Simulation summary

Nb₃S₄Se₂ in P3m1, #156 was studied in LDA (remark: doubtful: it includes the strain energy of another functional's geometry), where its formation energy equals -1.11 eV/atom.

ordered Cs₀.₅Rb₀.₅VN₂ in F4̄3m, #216 was studied in HSE06, where its lattice constant a equals 8.244 Å, its density equals 4.462 g/cm³, its mean distance to the nearest neighbour equals 2.192 Å, its shortest distance from Cs to its first shell of neighbours equals 3.418 Å and its longest distance from Cs to its first shell of neighbours equals 3.570 Å.

Within HSE06, LiNOTi in Pmmn, #59 is found to have a calculated band gap of 2.21 eV.

Within PBEsol, Al₂BIn₂P₅ in I4̄m2, #119 is found to have an elastic constant C13 of 65.87 GPa, an elastic constant C33 of 142.6 GPa, an elastic constant C44 of 53.41 GPa, a Poisson's ratio (Hill average) of 0.288, a Vickers hardness (empirical estimate) of 6.418 GPa and a longitudinal speed of sound in a polycrystal of 6.221 km/s.

Within PBEsol, La₄NiO₈ in Cmmm, #65 is found to have a formation energy of -2.86 eV/atom.

Ag₂FeSc₆ in Amm2, #38 (+1.6% biaxial strain in the (010) plane, other dimensions held) was studied in LDA, where its density of states within about 0.2 eV of the Fermi level equals 1.630 states/eV per atom.

As₂PSc₄Se in P4/mmm, #123 was studied in r2SCAN, where its volume equals 20.0 Å³/atom.

Within r2SCAN, Ga₂Se₄Te in I4/m, #87 (+2% uniaxial strain along [001], other dimensions held) is found to have a mean electron effective mass of 0.26 m_e.

CoCu₂GaSe₄ in I4̄2m, #121 was studied in MACE-MPA-0 (machine-learned potential), where its lowest optical phonon at the zone centre (negative if imaginary) equals 72.87 cm⁻¹.

Rb3CsAg2Bi2 in Pm was studied in HSE06, where its calculated band gap equals 1.36 eV.

Fe₂O₃Pr₂Se₂ in I4/mmm, #139 was studied in r2SCAN, where its net magnetic moment equals 1.33 μB/atom.

Within SevenNet-0 (machine-learned potential), Li₄ScSn in F4̄3m, #216 is found to have a bulk modulus of 41 GPa.

C₁₀H₈I₂N₂Pt in C2/c, #15 (at 4 GPa) was studied in optB88-vdW (remark: doubtful), where its hole mass (harmonic mean over directions) equals 2.208 m_e.

Within HSE06, MnTiW in I4mm, #107 is found to have a density of states within about 0.2 eV of the Fermi level of 0.274 states/eV per atom and a mean Fermi velocity of 7.216 10⁵ m/s.

Within SevenNet-l3i5 (machine-learned potential), Al₂As₃NSb₂ in P4̄m2, #115 is found to have a formation energy of 0.03 eV/atom.

Within PBEsol, Ac2NOCl in P3m1 (remark: without LO-TO splitting) is found to have a highest zone-center phonon frequency of 489 cm-1.

Within MGGAC, ordered In₀.₈Ga₀.₂As in I4̄, #82 is found to have a calculated smallest direct gap of 1.148 eV. Experiment gives In0.8Ga0.2As (alloy, zinc blende, F-43m) a band gap of 0.51 eV (film, 300 K, photoluminescence).

Hf₂KO₆Pb in C2/c, #15 (on the lattice of KTi2PbO6) was studied in r2SCAN, where its mean distance to the nearest neighbour equals 2.035 Å and its mean distance from the Hf site to its 4 nearest neighbours equals 1.938 Å.

Within HSE06, NbS₂Se₆Sn₃ in P3m1, #156 (remark: doubtful: it includes the strain energy of another functional's geometry) is found to have a formation energy of -0.49 eV/atom.

ordered Hf₀.₅Zr₀.₅CuGa in P6̄m2, #187 (-1% uniaxial strain along [0001]) was studied in BEEF-vdW, where its volume equals 16.6 Å³/atom.

Within CHGNet 0.3.0 (machine-learned potential), Ir5Ni3 in I-4m2 (-0.8% biaxial strain in the (001) plane) is found to have an energy relative to the unstrained cell of 1.007 meV/atom and a mean in-plane stress, positive in tension of -1.681 GPa.

Within PBEsol, MnAl3 in P42/mnm (+1.6% biaxial strain in the (001) plane) is found to have a volume of 16.0 Å³/atom.

SnNb2O6 in C2/c was studied in r2SCAN+rVV10, where its median energy of the optical transitions equals 5.839 eV.

In₂O₇Si₂ in Fd3̄m, #227 was studied in HSE06, where its lattice constant a equals 9.418 Å, its density equals 6.325 g/cm³, its mean distance to the nearest neighbour equals 1.861 Å, its shortest distance from Si to its first shell of neighbours equals 1.795 Å and its longest distance from Si to its first shell of neighbours equals 1.795 Å. In experiments on it, a = 9.413 Å (powder, X-ray diffraction). In experiments on In2O7Si2 (C2/m), the density is 5.112 g/cm³.